Computed values

| crystal | symmetry | system | functional | remark | result | experiment |
|---|---|---|---|---|---|---|
| ordered PtGe0.5Sn0.5 | Fdd2 | - | SOGGA | - | enthalpy of formation -0.53 eV atom⁻¹ | - |
| CoCr13Ir2 | P4/mmm | - | DFT (PBEsol) | doubtful | enthalpy of formation 0.05 eV atom⁻¹ | - |
| CdMnTe2 | Cm | - | vdW-DF-cx+U | - | maximum local spin moment 4.574 Bohr magnetons | - |
| chalcopyrite CdGeAs2 | I-42d | +1.5% biaxial strain in the (110) plane, other dimensions held | PET-OMat-S (machine-learned potential) | - | total energy per atom referenced to zero strain 4.298 meV per atom; average in-plane stress (tensile positive) 1.677 GPa | - |
| Se5Sn3Te | Cm | - | rev-vdW-DF2 | - | atomic volume 26.4 Å^3/atom | - |
| ordered Cd0.25Hg0.75S0.5Te0.5 | R3m | +1% strain applied along the [1-100] axis | DFT (r2SCAN) | - | average transverse strain -0.371 % | - |
| wurtzite AlAs | P63mc | +1% strain applied along the [0001] axis | DFT (PBEsol) | - | harmonic average of the effective mass of holes over crystal directions 0.278 mₑ; total energy per atom referenced to zero strain 0.912 meV per atom; uniaxial stress (+ tensile, − compressive) 1.314 GPa | - |
| ordered In0.75Ga0.25P0.25As0.75 | Cm | biaxially strained by +1% in the (001) plane | GW (G₀W₀@r²SCAN) | - | theoretical smallest direct gap 0.492 eV | - |
| tetragonal CHN | - | under 3 GPa pressure | rev-vdW-DF2 | - | theoretical smallest direct gap 5.779 eV | - |
| Ir2Mo3Nb4 | P-3m1 | - | DFT (PBEsol) | - | atomic volume 16.0 Å^3/atom | - |
| thortveitite-type Co2O7P2 | - | ↑↑↓ spin order | DFT (r2SCAN) | - | maximum local spin moment 2.709 Bohr magnetons; relative energy vs. the run started with all spins parallel 330.3 meV per Co atom | - |
| C14H14N4O4 | P-1 | biaxially strained by +4.5% in the (100) plane | DD-PBE0 | - | theoretical smallest direct gap 5.072 eV | - |
| Co4IrNiTi2 | P4/mmm | at the lattice parameters of Ti2Co4IrPt | DFT (r2SCAN) | doubtful | net magnetization 0.56 μB per atom | - |
| CInOY | P63mc | - | hybrid DFT (HSE06) | - | theoretical VBM–CBM gap 1.95 eV | - |
| C4HfTaW2 | C2/m | biaxially strained by -0.8% in the (001) plane | OFR2 | - | density of states within about 0.2 eV of the Fermi energy 0.212 states/eV per atom; total energy per atom referenced to zero strain 3.517 meV per atom; average in-plane stress (tensile positive) -5.943 GPa | - |
| CNNbTa | R-3m | - | PET-OMat-S (machine-learned potential) | - | atomic volume 11.2 Å^3/atom | - |
| MoV2Ge | Ama2 | - | PET-OMat-S (machine-learned potential) | - | enthalpy of formation -0.32 eV atom⁻¹ | - |
| CaGa2Te4 | Cccm | - | PET-OMat-S (machine-learned potential) | - | enthalpy of formation -0.69 eV atom⁻¹ | - |
| Cu2GeMnS2Te2 | C2 | - | DFT (PBEsol) | - | net magnetization 0.59 μB per atom | - |
| Al3Cr4Ta | P4/mmm | - | WC | - | net magnetization 1.09 μB per atom | - |
| LiIn3As2S2 | P-4m2 | - | BEEF-vdW | doubtful: the result may have an error that comes from the set-up or the analysis; without LO-TO splitting | highest phonon wavenumber at q = 0 (without LO–TO splitting) 382 cm⁻¹ | - |
| Sc5SeS4 | Immm | -0.5% uniaxial strain along [100] | DFT (PBEsol) | - | density of states within about 0.2 eV of the Fermi energy 0.530 states/eV per atom; total energy per atom referenced to zero strain 0.159 meV per atom; uniaxial stress (+ tensile, − compressive) -0.521 GPa | - |
| CuO6Sr2Te | I4/m | - | DFT (r2SCAN) | - | atomic volume 12.6 Å^3/atom | volume = 12.49 Å³/atom (diffraction) |
| ScInO3 | P63/mmc | - | hybrid DFT (HSE06) | - | theoretical smallest direct gap 3.946 eV | - |
| GeNi2Zr | P63/mmc | biaxially strained by +2.4% in the (0001) plane | DFT (r2SCAN) | - | density of states within about 0.2 eV of the Fermi energy 0.635 states/eV per atom; total energy per atom referenced to zero strain 17.45 meV per atom; average in-plane stress (tensile positive) 8.033 GPa | - |
| C7H4Br2O | P21 | - | r²SCAN+D3(BJ) | - | enthalpy of formation -0.15 eV atom⁻¹ | - |
| Mn2CuAl5 | Amm2 | - | DFT (r2SCAN) | doubtful: it includes the strain energy of another functional's geometry | enthalpy of formation -0.20 eV atom⁻¹ | - |
| ordered NbTe0.25S1.75 | P3m1 | +2.25% shear, axes [11-20] and [0001] | r²SCAN+D3(BJ) | - | average nearest-neighbor distance 2.493 Å; smallest first-neighbour distance of niobium 2.460 Å; maximum distance from Nb to its first-shell neighbors 2.791 Å | - |
| Y6MoO12 | R-3 | - | hybrid DFT (HSE06) | - | theoretical VBM–CBM gap 3.83 eV | - |
| V5Mn4Cu | P4/mmm | - | DFT (r2SCAN) | - | atomic volume 11.8 Å^3/atom | - |
| AgFe8 | I4/mmm | -3.6% (001) biaxial strain, out-of-plane dimension fixed | DFT (r2SCAN) | - | theoretical VBM–CBM gap 0.00 eV | - |
| H-phase AlCTi2 | - | +1% strain applied along the [0001] axis | hybrid DFT (HSE06) | - | theoretical VBM–CBM gap 0.00 eV | unstrained AlCTi2 (MAX phase, P63/mmc): band gap = 0 eV (a metal, no gap) |